Bi3Se4Br in C2/m by r2SCAN+rVV10 -> energy separation ΔE to the next valence band 0.02 eV
MnNiCuZn in F-43m by r²SCAN -> plasma energy ħω_p 7.27 eV, rms Fermi velocity ⟨v_F²⟩^(1/2) 7.15 ×10⁵ m/s, ρλ 7.31 ×10⁻¹⁶ Ω m², spin polarization of the current 45 %
Au3Zn5 in C2/m by r²SCAN -> minimum Zn–Zn interatomic distance 2.55 Å, minimum Au–Au interatomic distance 2.58 Å, Au–Zn nearest-neighbor distance 2.62 Å
Ba2MgO14Si4V2 in P1 by r2SCAN+U -> bandgap pressure coefficient α_P 17.1 meV/GPa, computed bandgap volume deformation potential α_V -1.31 eV, computed hydrostatic deformation potential of the lowest direct gap (dE/d ln V) -1.06 eV, log-log slope of magnetic moment versus volume 0.28, hydrostatic bulk modulus 76.8 GPa
MgMnRh2 in P4/mmm by r²SCAN -> V/N 14.2 Å3/atom
K2AgNbS4 in Fddd by r2SCAN+rVV10 -> electron effective mass along [010] 1.3 mₑ, m_e* along a 2.3 mₑ, electron effective mass along c 2.7 mₑ
As3KSn3 in Pnma by r2SCAN+rVV10 -> energy above the convex hull 0.0 meV per atom, cohesive energy E_c 3.25 eV atom⁻¹, calculated density 5.08 g/cm3, E_form (SOC) -0.319 eV atom⁻¹
chalcopyrite AlCuTe2 by r2SCAN+rVV10 -> electron DOS mass m_de 1.3 mₑ, effective density of states at the conduction band edge at 300 K 3.9e+19 cm⁻³, E_CB2 − E_CB1 0.00 eV, effective hole mass 0.56 mₑ, m_dh* 0.75 mₑ, hole effective density of states (Nv) at 300 K 1.6e+19 cm⁻³
F6NaPu2 in I4/mmm by r2SCAN+U -> largest local spin moment inside an integration sphere 4.81 μB
C6H7ClN4O2 in C2/c by r2SCAN+rVV10 -> nitrogen 2p occupation number per atom 3.0, occupied N 2p band centre relative to the VBM -4.89 eV, chlorine 3p occupation number per atom 5.0, occupied Cl 3p band centre relative to the VBM -3.33 eV
Mn2NiIr9 in P4/mmm by r²SCAN -> Ni NQCC (absolute value) 3.61 MHz, position of the highest-frequency peak in the nickel NQR spectrum 1.81 MHz
GaN in P42/mnm by r²SCAN -> average electron effective mass 0.20 mₑ; vs measured: GaN (wurtzite, P63mc): electron mass = 0.2 m_e
AgNi2VSe4 in P-42m by r²SCAN -> silver 4d occupation number per atom 9.8, centre of gravity of the occupied Ag 4d states with respect to the Fermi energy -4.55 eV, nickel 3d occupation number per atom 8.7, centre of gravity of the occupied Ni 3d states with respect to the Fermi energy -2.04 eV, vanadium 3d occupation number per atom 4.0, centre of gravity of the occupied V 3d states with respect to the Fermi energy -2.50 eV
Pd5Pt6Sc in Immm by r²SCAN -> DOS(E_F) (with SOC) 1.25 per eV per atom
ZrCuGa in P63/mmc by r²SCAN -> Cu–Ga nearest-neighbor distance 2.42 Å, Zr–Cu nearest-neighbor distance 2.91 Å
BeCN2 in I-4m2 by r²SCAN -> bandgap pressure coefficient α_P -22.5 meV/GPa, computed bandgap volume deformation potential α_V 2.51 eV, computed hydrostatic deformation potential of the lowest direct gap (dE/d ln V) 3.61 eV, hydrostatic bulk modulus 111 GPa
C7H8IN in P212121 by r2SCAN+rVV10 -> m_e* along a 3.5 mₑ, electron effective mass along c 11 mₑ, electron effective mass along [010] 15 mₑ
CeN6Pa2Pu3 in C2/m by r²SCAN -> Pa–N nearest-neighbor distance 2.39 Å, Ce–N nearest-neighbor distance 2.50 Å, Pu–N nearest-neighbor distance 2.50 Å
C5Co3Y4 in C2/m by r²SCAN -> minimum C–C interatomic distance 1.35 Å, Co–C nearest-neighbor distance 1.77 Å, Y–C nearest-neighbor distance 2.39 Å
Mn3O2F4 in C2 by r2SCAN+U -> average atomic basin volume of manganese from Bader analysis 8.7 Å³, average atomic basin volume of oxygen from Bader analysis 13.6 Å³, average atomic basin volume of fluorine from Bader analysis 12.7 Å³
BaF8Sr2 in Cm by r²SCAN -> computed E_g 1.33 eV
C15H18NOP in P21 by r2SCAN+rVV10 -> oxygen 2p occupation number per atom 4.2, occupied O 2p band centre relative to the VBM -4.92 eV, nitrogen 2p occupation number per atom 3.8, occupied N 2p band centre relative to the VBM -5.66 eV
Ag3AlAu4 in P4/mmm by r²SCAN -> plasma energy ħω_p 7.34 eV, rms Fermi velocity ⟨v_F²⟩^(1/2) 11.6 ×10⁵ m/s, ρλ 11.1 ×10⁻¹⁶ Ω m², minimum plasma frequency 7.04 eV, largest principal value of ω_p 7.49 eV, resistivity scaling figure of merit ρλ for the best axis 10.1 ×10⁻¹⁶ Ω m²
MoNb2Zr in P4/mmm by r²SCAN -> R(450 nm) 59 %, R(550 nm) 59 %, R(633 nm) 63 %, R(650 nm) 64 %
Au4Cu2Zn3 in C2/m by r²SCAN -> ΔE_f -0.16 eV atom⁻¹
Sr2Ga2SiO7 in P21 by r²SCAN -> principal EFG component V_zz at the Si site -2.78 ×10²¹ V/m², EFG asymmetry parameter η at the Si site 0.11
LaScNi2 in R-3m by r²SCAN -> lanthanum 5d occupation number per atom 2.5, centre of gravity of the occupied La 5d states with respect to the Fermi energy -1.85 eV, lanthanum 4f occupation number per atom 0.2, centre of gravity of the occupied La 4f states with respect to the Fermi energy -1.39 eV, scandium 3d occupation number per atom 1.8, centre of gravity of the occupied Sc 3d states with respect to the Fermi energy -1.79 eV
CaBr2·6H2O in P321 by r2SCAN+rVV10 -> average atomic basin volume of calcium from Bader analysis 11.8 Å³, average atomic basin volume of oxygen from Bader analysis 17.0 Å³, average atomic basin volume of hydrogen from Bader analysis 2.2 Å³, average atomic basin volume of bromine from Bader analysis 38.2 Å³
TlCu2AsBr6 in R-3 by r2SCAN+rVV10 -> in-plane (ab) electron effective mass 0.47 mₑ, electron effective mass along c 0.75 mₑ
Ca2O6ReTi in P21/m by r2SCAN+U -> ΔE_f -2.93 eV atom⁻¹
DyPdAs in Pnma by r²SCAN -> interband contribution to ε_2 at 3 eV 15, interband contribution to ε_2 at 5 eV 9.0
AgBaInP2 in C2/m by r2SCAN+SOC -> spin splitting ΔE_VB 0.00 meV, spin-splitting coefficient α_VB 0.00 eV Å, SOC-induced conduction-band spin splitting 0.00 meV, SOC-induced spin-splitting parameter α (conduction band) 0.00 eV Å